DFT results

## trigonal TiMoSi2C4 (P3m1, #156), under 8 GPa
DFT (PBEsol) results
remark: without LO-TO splitting
highest-frequency Γ mode without LO–TO splitting: 797 cm^-1

## tetragonal oxygen difluoride (I41/amd, #141), under 2 GPa
HSE06+D3 results
remark: without LO-TO splitting
highest-frequency Γ mode without LO–TO splitting: 1072 cm^-1

## Sn9Si (I-4)
HSE03 results
volume per atom: 34 Å³/atom

## orthorhombic PtNiGeSi (Pmm2, #25), under 5 GPa
HSE06 hybrid DFT results
computed energy gap: 0.0 eV

## tetragonal Ni2Ag2Zn (I4/mmm, #139)
optB86b-vdW results
DOS within ~0.2 eV of E_F: 0.399 states/eV per atom

## NbCuAl (P63/mmc)
MACE-MPA-0 (machine-learned potential) results
single-crystal elastic constant C44: 72.53 GPa
isotropic Poisson ratio (VRH): 0.318
longitudinal sound velocity v_l (polycrystalline): 5.861 km s⁻¹
aggregate shear-wave velocity V_S: 3.026 km s⁻¹
θ_D from elastic constants: 409.5 K

## rhombohedral Sn3Te2Se (R32, #155)
DFT (PBEsol) results
volume per atom: 29 Å³/atom

## hexagonal SrLiAs (P-6m2, #187)
optB88-vdW results
formation energy: -1.0 eV atom⁻¹

## zinc-blende aluminum arsenide, +2% biaxial strain in (111), no Poisson relaxation
r²SCAN+D4 results
lowest zone-center optical phonon frequency (negative if imaginary): 343.0 cm^-1
relative permittivity ε_r (electronic contribution, averaged over directions): 8.353
orientationally averaged refractive index in the long-wavelength limit: 2.890
Δn (n_e − n_o): -0.030
experimental value: unstrained AlAs (F-43m): refractive index = 2.97 (at 900 nm); unstrained AlAs (sphalerite, F-43m): electronic permittivity = 8.16 (extrapolated to high frequency)

## orthorhombic Al3PAs2 (Imm2, #44), +1.5% (001) biaxial strain
DFT (PBEsol) results
E_strained − E_unstrained: 3.357 meV per atom
mean biaxial stress (tension positive): 1.616 GPa

## Hf5Se (C2/m), on the lattice of Hf5Te
DFT (PBEsol) results
remark: without LO-TO splitting
highest-frequency Γ mode without LO–TO splitting: 134 cm^-1

## LaHfNi2Ge2 (P-3m1)
DFT (PBEsol) results
in-plane ρλ product: 18.97 10⁻¹⁶ Ω m²
(ρλ)_c: 15.22 10⁻¹⁶ Ω m²
isotropic Poisson ratio (VRH): 0.272
longitudinal sound velocity v_l (polycrystalline): 4.792 km s⁻¹
aggregate shear-wave velocity V_S: 2.680 km s⁻¹
θ_D from elastic constants: 340.6 K

## Ti7InN2 (Fm-3m)
SevenNet-0 (machine-learned potential) results
remark: without LO-TO splitting
highest-frequency Γ mode without LO–TO splitting: 456 cm^-1

## tetragonal SrAg2O2 (I41/amd, #141)
LDA+U results
m_e*: 1.05 m0

## L10 ZnPt
DFT-LDA results
volume per atom: 14 Å³/atom
experimental value: volume = 14.40 Å³/atom (diffraction)

## Y2TeSeF2 (C2/m)
HSE06 hybrid DFT results
computed smallest valence-to-conduction band gap at the same k-point: 1.692 eV

## trigonal PbZn3S3Te (P3m1, #156)
r2SCAN meta-GGA results
hole effective mass m_h* harmonically averaged over directions: 0.357 m0

## cubic IrRhHgGa (F-43m, #216)
r2SCAN meta-GGA results
remark: without LO-TO splitting
highest-frequency Γ mode without LO–TO splitting: 176 cm^-1

## orthorhombic lanthanum indate (Imma, #74)
vdW-DF-cx results
computed energy gap: 2.7 eV

## tetragonal TiNbVBi (I4/mmm, #139), +1% (100) biaxial strain
HSE06 hybrid DFT results
computed energy gap: 0.0 eV

## rhombohedral MgCd2HgO4 (R3m, #160)
vdW-DF3-opt1 results
volume per atom: 15 Å³/atom

## tetragonal Ti6CoCuRh4 (I4/mmm, #139)
DFT-LDA results
remark: doubtful: it includes the strain energy of another functional's geometry
Ti3CoRh2–Ti3CuRh2 mixing energy (P4/mmm endmembers as reference): 9.880 meV per atom

## tetragonal HfSnO4 (I-4m2, #119), -0.8% (110) biaxial strain
HSE06+BSE results
binding energy E_bind of the lowest momentum-direct exciton: 0.431 eV
energy of the first bright exciton: 4.766 eV
refractive index at 589 nm including excitonic effects: 2.037

## rhombohedral Ge2Sb2Se5 (R3m, #160)
rVV10 results
lowest zone-center optical phonon frequency (negative if imaginary): 25.28 cm^-1

## trigonal Ga7AlN5As3 (P3m1, #156), -3% (0001) biaxial strain
HSE06 hybrid DFT results
volume per atom: 14 Å³/atom

## BaSrSn2S4 (P2/m)
RPA@r²SCAN results
formation energy: -1.4 eV atom⁻¹

## tetragonal ZrNb2CN2 (I4/mmm, #139)
MACE-MPA-0 (machine-learned potential) results
lowest zone-center optical phonon frequency (negative if imaginary): 71.10 cm^-1

## orthorhombic Rh6Cu3SnSi2 (Immm, #71)
r²SCAN+SOC results
remark: doubtful: it includes the strain energy of another functional's geometry
Rh2CuSi–Rh2CuSn mixing energy (Fm-3m endmembers as reference): 10.93 meV per atom

## hexagonal Mg3Y3Zn2Al (P-62m, #189)
SCAN results
formation energy: -0.3 eV atom⁻¹

## trigonal Zr3S5Te (P3m1, #156)
HSE06+D3(BJ) results
single-crystal elastic constant C33: 57.60 GPa
single-crystal elastic constant C44: 16.20 GPa
isotropic Poisson ratio (VRH): 0.221

## monoclinic InGaAlSbP4 (Pm, #6)
DFT (PBEsol) results
remark: doubtful: the cell and its end members may not have kept one structure
InGaAl2P4–InGaSb2P4 mixing energy (Amm2 endmembers as reference): 81.52 meV per atom

## orthorhombic WRuRhPt (Pmmm, #47)
DFT (PBEsol) results
formation energy: -0.2 eV atom⁻¹